DFT results

| Compound | Space group | Theory | Average volume per atom [Å³ per atom] | measured |
|---|---|---|---|---|
| wurtzite gallium nitride | P63mc, No. 186 | r²SCAN+D3(BJ) | 11.3 | volume = 11.52 Å³/atom (diffraction) |